Calculated properties

Crystal, Symmetry, System, Theory, Remark, Result, measured
AlIn3N2PAs, P1, -3% uniaxial strain along [001], HSE06, -, "theoretical direct gap E_g,dir 1.064 eV; E_strain 6.659 meV atom⁻¹; uniaxial stress (+ tensile, − compressive) -3.646 GPa", -
trigonal Pb2CdI6, #162, at 1.5 GPa, r²SCAN+rVV10, -, volume 37.7 Å³ per atom, -
orthorhombic Li2TaNbO6, #38, "+1% (001) biaxial strain, out-of-plane dimension fixed", TASK, -, theoretical band gap E_g 4.58 eV, -
cubic CoAl7, #225, -, SOGGA, without LO-TO splitting, highest optical phonon frequency at Γ 407 cm⁻¹, -
rhombohedral Ga3Al2PAs4, #160, -, PBEsol, -, hole effective mass (harmonic mean over directions) 0.155 mₑ, -
monoclinic KAgO2, #15, "+1.5% (001) biaxial strain, out-of-plane dimension fixed", r²SCAN, -, static ε_r 6.3, -
orthorhombic Sr4SeTe3, #65, with the lattice vectors of Ca4SeTe3, mBEEF, -, "theoretical direct gap E_g,dir 2.143 eV", -
Al4AsP3, P3m1, -, r²SCAN+D3(BJ), -, heat of formation -0.69 eV/atom, -
tetragonal MgCd2ZnSe4, #111, -, PET-OMAD-S (machine-learned potential), -, heat of formation -0.74 eV/atom, -
MoP, P-6m2, +3.6% shear strain between [11-20] and [0001], GW (G0W0 from PBEsol), -, theoretical band gap E_g 0.00 eV, "unstrained MoP (P-6m2): band gap 0 eV (a metal, no gap)"
monoclinic MgCd3Te4, #12, -, HSE06, -, volume 28.1 Å³ per atom, -
trigonal CdSnTeO6, #149, with the lattice vectors of CdGeTeO6, r²SCAN, -, lowest optical-branch frequency at the BZ center (negative for an imaginary mode) 99.96 cm⁻¹, -
cubic Cs2SrRuO6, #225, -, r²SCAN, -, theoretical band gap E_g 0.61 eV, -
tetragonal Cs2RuBr2Cl4, #139, -, vdW-DF2, -, heat of formation -1.49 eV/atom, -
trigonal Sc3C2, #164, at 15 GPa, rev-vdW-DF2, -, density of states within about 0.2 eV of the Fermi energy 0.329 states/eV per atom, -
monoclinic CdZn2Te3, #9, +0.75% equibiaxial strain in (001), r²SCAN, without LO-TO splitting, highest optical phonon frequency at Γ 175 cm⁻¹, -